Within HSEsol, CaFeSi2O6 (space group C2/c) is found to have an E$_{f}$ of -2.83 eV/atom. When it is measured, the formation enthalpy is -2849.2 kJ/mol (hedenbergite, 298 K).
PrNi (space group Cmcm) was studied in PBE0, where its E$_{f}$ equals -0.28 eV/atom. In experiments on it, the formation enthalpy is -56.2 kJ/mol (by direct synthesis calorimetry).
alpha-NaSbS$_{2}$ was studied in r2SCAN, corrected for spin-orbit coupling, where its E$_{f}$ equals -0.80 eV/atom.
Within RPA, CaC2-type KO$_{2}$ (based on the r2SCAN crystal structure) is found to have an E$_{f}$ of -0.95 eV/atom. As measured, it has a formation enthalpy of -68 kcal/mol (298 K).
chalcopyrite ZnSnAs$_{2}$ was studied in PBEsol, where its E$_{f}$ equals -0.15 eV/atom. As measured, it has a formation enthalpy of -58.6 kJ/mol.
BiCu$_{3}$O$_{2}$(SeO$_{3}$)$_{2}$Cl (space group Pmmn, orthorhombic) was studied in PBEsol, where its E$_{f}$ equals -0.83 eV/atom.
thenardite-type Cd$_{2}$SiO$_{4}$ was studied in B3LYP, where its E$_{f}$ equals -2.00 eV/atom.
Tl4Nb2S11 (space group P-1) was studied in r2SCAN, where its E$_{f}$ equals -0.67 eV/atom.
Within r2SCAN+D4, black orthorhombic CsPbI$_{3}$ is found to have an E$_{f}$ of -1.18 eV/atom. In the lab, it shows a formation enthalpy of -538.9 kJ/mol, or -1.117 eV/atom (solution calorimetry in DMSO).
Within optB88-vdW, Cu$_{3}$SbSe$_{3}$ (space group Pnma, orthorhombic) is found to have an E$_{f}$ of -0.13 eV/atom. As measured, it has a formation enthalpy of -164 kJ/mol (powder, 298 K, EMF).
NaCaB$_{5}$O$_{6}$(OH)$_{6}$·5H$_{2}$O (space group P$\bar{1}$, triclinic) was studied in optB88-vdW, where its E$_{f}$ equals -1.73 eV/atom.
LaIn$_{3}$ (space group Pm$\bar{3}$m, cubic) was studied in rev-vdW-DF2, where its E$_{f}$ equals -0.51 eV/atom. Experimentally, LaIn3 (Pm-3m) has a formation enthalpy of -209 kJ/mol, or -0.542 eV/atom (AuCu3 type, 298 K, calorimetry).
Within PBE, GdAl2 (space group Fd-3m) is found to have an E$_{f}$ of -0.53 eV/atom.
Within HSE06, corrected for spin-orbit coupling, double perovskite Ba2MgWO6 (space group Fm-3m) is found to have an E$_{f}$ of -2.79 eV/atom.
Within PBE, CrF$_{2}$ (space group P2$_{1}$/c, monoclinic) is found to have an E$_{f}$ of -2.21 eV/atom. Measurements on it find a formation enthalpy of -778.2 kJ/mol (298 K).
Within rev-vdW-DF2, Nd$_{3}$Ga$_{3}$Ge$_{2}$O$_{10}$S$_{3}$ (space group P$\bar{6}$2c, hexagonal) is found to have an E$_{f}$ of -2.24 eV/atom.
Within SCAN, CsLu$_{7}$Se$_{11}$ (space group Cmce, orthorhombic) is found to have an E$_{f}$ of -2.01 eV/atom.
SrO$_{2}$ (space group I4/mmm, tetragonal) was studied in LDA, where its E$_{f}$ equals -2.26 eV/atom. Experiment gives it a formation enthalpy of -156.4 kcal/mol, or -2.261 eV/atom (single crystal, 298 K).
half-Heusler HfCoSb (space group F$\bar{4}$3m, cubic) was studied in vdW-DF3-opt2, where its E$_{f}$ equals -0.71 eV/atom.
LuSi (space group Cmcm) was studied in r2SCAN, where its E$_{f}$ equals -0.84 eV/atom.
Within SCAN, V$_{2}$AlC MAX phase (space group P6$_{3}$/mmc, hexagonal) is found to have an E$_{f}$ of -0.58 eV/atom. Experiment gives it a formation enthalpy of -188.3 kJ/mol (298 K, from measured equilibrium temperature).
Within LAK, AlB2-type MgB$_{2}$ is found to have an E$_{f}$ of -0.15 eV/atom. Measurements on it find a formation enthalpy of -55.66 kJ/mol (calorimetry).
Within revPBE+D3, CsDyCdSe$_{3}$ (space group Cmcm, orthorhombic) is found to have an E$_{f}$ of -1.35 eV/atom.
Within BEEF-vdW, Zr$_{2}$Ga (space group I4/mcm, tetragonal) is found to have an E$_{f}$ of -0.45 eV/atom. In the lab, it shows a formation enthalpy of -160.2 kJ/mol, or -0.5535 eV/atom (powder, high-temperature direct synthesis calorimetry).